{"formula": "SnGeO4", "sg": "Cmmm", "xc": "PBEsol", "volume [Å³/atom]": 11}
{"formula": "ZrSiC2", "sg": "No. 160", "xc": "PBE", "volume [Å³/atom]": 13}
{"formula": "CuAu-ordered Ga2AsP", "xc": "r2SCAN", "volume [Å³/atom]": 21}
{"formula": "Sb2STe2", "sg": "No. 11", "xc": "PBE", "volume [Å³/atom]": 33}
{"formula": "CuSe2 (copper diselenide)", "sg": "No. 58", "xc": "PBEsol", "volume [Å³/atom]": 19, "measured": "volume 19.43 Å³/atom (diffraction)"}
{"formula": "calcium magnesium cadmium fluoride Ca2MgCdF8", "sg": "No. 25", "xc": "PBE+D3(BJ)", "volume [Å³/atom]": 13}
{"formula": "GeZrO4", "sg": "P21/m", "xc": "rigid-ion Morse (force field)", "remark": "doubtful: it relaxed to a cell whose proportions differ from the given one's by over 8%", "volume [Å³/atom]": 12, "measured": "GeZrO4 (I41/a): volume 10.41 Å³/atom (diffraction)"}
{"formula": "Y2HfSiO7", "sg": "Cm", "xc": "MACE-MPA-0 (machine-learned potential)", "volume [Å³/atom]": 15}
{"formula": "chromium manganese telluride CrMnTe2", "sg": "No. 160", "xc": "MACE-MPA-0 (machine-learned potential)", "volume [Å³/atom]": 32}
{"formula": "GeSiN2O", "sg": "No. 4", "xc": "MACE-MPA-0 (machine-learned potential)", "volume [Å³/atom]": 13}
{"formula": "6R-PbI2", "sg": "R-3m", "xc": "PBE+D3(BJ)", "volume [Å³/atom]": 42, "measured": "volume 41.84 Å³/atom (diffraction)"}
{"formula": "CuPt-type InAlP2", "xc": "PBEsol", "volume [Å³/atom]": 23}
{"formula": "silver indium gallium selenide Ag2InGaSe4", "sg": "No. 82", "xc": "r2SCAN", "volume [Å³/atom]": 26}
{"formula": "Ga4As3P", "sg": "P-43m", "xc": "PBE", "volume [Å³/atom]": 23}
{"formula": "Co2PtTiAl4 intermetallic", "sg": "No. 38", "xc": "vdW-DF-C09", "volume [Å³/atom]": 13}
{"formula": "BeGeAs2", "sg": "Cm", "xc": "PET-OMat-S (machine-learned potential)", "volume [Å³/atom]": 20}
{"formula": "Al2PAs", "sg": "No. 115", "xc": "GFN1-xTB (tight binding)", "volume [Å³/atom]": 21}
{"formula": "yttrium indium nitride Y3InN4", "sg": "No. 47", "xc": "r2SCAN", "volume [Å³/atom]": 14}
{"formula": "TiNbGe4", "sg": "Amm2", "xc": "PBE", "volume [Å³/atom]": 17}
{"formula": "MgSc4In2HfO12", "sg": "No. 5", "xc": "PBE", "volume [Å³/atom]": 15}
{"formula": "K10Au2AsP3", "sg": "P3m1", "xc": "revPBE", "volume [Å³/atom]": 35}
{"formula": "BaZnOSe", "sg": "No. 6", "xc": "MACE-MPA-0 (machine-learned potential)", "volume [Å³/atom]": 23}
{"formula": "tetragonal BaTiO3", "sg": "P4mm", "xc": "PBEsol+U", "remark": "doubtful", "volume [Å³/atom]": 13, "measured": "volume 12.81 Å³/atom (298 K, diffraction)"}
{"formula": "InGaPSb", "sg": "No. 25", "xc": "PBE+D3(BJ)", "volume [Å³/atom]": 27}